Computed values

r²SCAN gives AlGaCO (R3m) (4 + 4 superlattice) a density of states N(E) averaged over approximately EF ± 0.4 eV of 0.074 states/eV per atom.

rSCAN predicts that InSSeTa (Pmm2, No. 25) (1 + 1 superlattice) has a density of states N(E) averaged over approximately EF ± 0.4 eV of 0.345 states/eV per atom.

As measured, Mo (Im-3m) has a plasma energy of 7.5 eV. As measured, Mo (Im-3m) has a product of resistivity and mean free path of 7.7 10⁻¹⁶ Ω m² (film, 295 K, by Fuchs' model, Fuchs-Sondheimer fit of resistivity against thickness). GGA-PBEsol predicts that Mo (Im-3m, No. 229) has a density of states N(E) averaged over approximately EF ± 0.4 eV of 0.643 states/eV per atom, an unscreened plasma energy averaged over polarisation directions of 8.841 eV and a ρ0λ averaged over transport directions of 5.864 10⁻¹⁶ Ω m².

DFT-LDA predicts that Ag2MgSnY2 (P3m1, No. 156) (1 + 1 superlattice) has a density of states N(E) averaged over approximately EF ± 0.4 eV of 0.698 states/eV per atom.

GGA-PBEsol predicts that cubic NZr has a density of states N(E) averaged over approximately EF ± 0.4 eV of 0.321 states/eV per atom.

MS2 predicts that rock-salt HfN (Fm-3m) has a density of states N(E) averaged over approximately EF ± 0.4 eV of 0.299 states/eV per atom.

GGA-PBE predicts that GeLaSi (I-4m2, No. 119) (1 + 1 superlattice) has a density of states N(E) averaged over approximately EF ± 0.4 eV of 0.468 states/eV per atom.

RPBE predicts that Fe2Pd (I4/mmm, No. 139) has a density of states N(E) averaged over approximately EF ± 0.4 eV of 0.866 states/eV per atom, a spin polarization near EF of -64.88 % and a maximum local spin moment of 2.874 Bohr magnetons.

GGA-PBE predicts that CrHf2N4Ti (P-3m1, No. 164) (1 + 1 superlattice) has a density of states N(E) averaged over approximately EF ± 0.4 eV of 0.388 states/eV per atom, a spin polarization near EF of 10.35 % and a maximum local spin moment of 2.278 Bohr magnetons.

r²SCAN+D3(BJ) predicts that CPb2Si (P-4m2, No. 115) has a density of states N(E) averaged over approximately EF ± 0.4 eV of 0.212 states/eV per atom.

r²SCAN+rVV10 gives HfZrTaNbS8 (P2/m) (1 + 1 superlattice) (remark: doubtful) a density of states N(E) averaged over approximately EF ± 0.4 eV of 0.357 states/eV per atom.

WC gives LiB (P63/mmc) a density of states N(E) averaged over approximately EF ± 0.4 eV of 0.131 states/eV per atom.

DFT-LDA predicts that Al2CoPt (P21, No. 4) has a density of states N(E) averaged over approximately EF ± 0.4 eV of 0.690 states/eV per atom and a maximum local spin moment of 0.001 Bohr magnetons.

GGA-PBE gives Pb2CSn (P63mc) a density of states N(E) averaged over approximately EF ± 0.4 eV of 0.527 states/eV per atom.

GGA-PBE gives O4TiV (P-421m, No. 113) (2 + 2 superlattice) a density of states N(E) averaged over approximately EF ± 0.4 eV of 0.388 states/eV per atom, a spin polarization near EF of 86.70 % and a maximum local spin moment of 0.826 Bohr magnetons.

GGA-PBE predicts that Ge4NbSi4VW2 (Pmmm, No. 47) (1 + 1 superlattice) has a density of states N(E) averaged over approximately EF ± 0.4 eV of 0.320 states/eV per atom.